Within r2SCAN+rVV10, the (10-10) surface of GdW3(N3)24 (P3) is found to have a surface formation energy of 0.10 J m⁻².

Within r²SCAN, La12OCl34 (Pm) is found to have a mean atomic volume of 27.2 Å³ per atom.

Within HSE06, as a correction to r2SCAN+rVV10, the (100) Y4C3 surface (I-43d) is found to have an ionization energy I from DFT-HSE06 of 3.35 eV and a HSE06 electron affinity of 2.27 eV.

Within r²SCAN, Mg2Pd2Al (I4/mmm) is found to have a mean atomic volume of 16.4 Å³ per atom.

In experiments on InTaO4 (P2/c), the volume is 11.98 Å³/atom (diffraction). wolframite InTaO4 (P2/c) was studied in r2SCANh, where its mean atomic volume equals 12.0 Å³ per atom.

Within PBEsol, SrZr4N5 (R-3m) is found to have a magnetic moment per atom of 0.00 μB/atom.

EuZr6WO16 (P1) was studied in r²SCAN (remark: the magnetic order is undecided), where its magnetic moment per atom equals 0.29 μB/atom.

Within r²SCAN, Li3Ba4CuAs4 (P63/mmc) is found to have a mean atomic volume of 26.7 Å³ per atom.

The (001) surface of TaPt2 (Immm) was studied in r²SCAN, where its surface formation energy equals 2.44 J m⁻².

Within r²SCAN, Rb2BeO2 (P21/c) is found to have a shear modulus μ of 10 GPa and an elastic modulus of 29 GPa.

Within r2SCAN+rVV10, CdZnSeS (I212121) is found to have a density ρ of 5.09 g/cm3, an energy relative to competing phases of 34 meV per atom and a cohesive energy of 3.01 eV per atom.

When CrN (Fm-3m) is measured, the formation enthalpy is -28.2 kcal/mol, or -0.611 eV/atom (rock salt (B1), 298 K). rock-salt CrN (Fm-3m) was studied in r²SCAN, where its formation energy equals -0.86 eV per atom.

Within r²SCAN, Ba20Bi3Sc8O28 (P4/mmm) is found to have a surface energy for the energetically favored orientation and termination of 0.49 J m⁻² and a WF of the most easily formed facet in its most stable termination of 1.26 eV.

MnTiO4 (Cmmm) was studied in r2SCAN+U, where its density ρ equals 4.68 g/cm3 and its energy relative to competing phases equals 13 meV per atom.

Within r2SCAN+rVV10, the (10-2) CsCuSc2S4 surface (P2/m) is found to have a surface formation energy of 0.51 J m⁻².

SnSi7 (Cmcm) was studied in r2SCAN+rVV10, where its calculated energy gap equals 0.00 eV.

Within r²SCAN, MnTa3O6 (C2/m) is found to have a max. atomic moment of 4.26 Bohr magnetons, a magnetization of 0.00 T, a magnitude of the spin polarisation of the Fermi-level density of states of 0.00 % and an energy of the lowest non-ferromagnetic order relative to the ferromagnetic state of -12 meV per magnetic atom.

The (311) surface of Ni2ZnGe3 (C2221) (no spin) was studied in r²SCAN, where its surface formation energy equals 1.20 J m⁻².

Ta3S4 (P3m1) was studied in r2SCAN+rVV10, where its mean atomic volume equals 16.9 Å³ per atom.

Measurements on MnGe (B20 cubic, P213) find an ordered moment of 1.83 μB (for Mn, 10 K, neutron powder diffraction). Measurements on MnGe (B20, P213) find a saturation moment per atom of 0.95 μB (in a saturating field, 5 K, approximate; field-induced technical saturation above about 13 T, helimagnet, magnetization curves). MnGe (P63/mmc) was studied in r²SCAN, where its max. atomic moment equals 3.32 Bohr magnetons, its magnetization equals 1.10 T and its magnitude of the spin polarisation of the Fermi-level density of states equals 25 %.

Pd29Se4 (P-42m) was studied in r²SCAN, where its formation energy equals -0.07 eV per atom.

Within r²SCAN, PbLu6Bi9Te24 (R3m) is found to have a mean atomic volume of 35.6 Å³ per atom.

KCu7Mn4Ge4Se16 (P1) was studied in HSE06, where its formation energy equals -0.56 eV per atom.

the (103) Ni13Pt11 surface (I4/mmm) was studied in r²SCAN, where its surface formation energy equals 1.79 J m⁻².

Within PBEsol, Pd2HfGa (P63/mmc) is found to have a density ρ of 11.58 g/cm3, an energy relative to competing phases of 26 meV per atom and a density of states at the Fermi level of 0.55 per eV per atom.

BaCa7N4 (P21/m) was studied in r2SCAN+rVV10, where its formation energy equals -0.85 eV per atom.

Within r²SCAN, Li2TiN2 (I41/acd) is found to have a bulk elastic modulus of 90 GPa.

Within r²SCAN, CsGaH3 (P-3m1) is found to have a calculated direct band gap of 3.28 eV.

Within r2SCAN+rVV10, HgF2·H2O (Pcca) is found to have a calculated direct band gap of 1.46 eV.

Within r²SCAN, the (0001) Mn2FeRh3 surface (P-3m1) is found to have a surface formation energy of 2.38 J m⁻².

Within r²SCAN, monoclinic Pt3Si is found to have a shear modulus μ of 63 GPa and an elastic modulus of 173 GPa.

Within r²SCAN, Ga15MoN16 (Cm) is found to have a density ρ of 6.13 g/cm3, an energy relative to competing phases of 108 meV per atom and a cohesive energy of 4.44 eV per atom.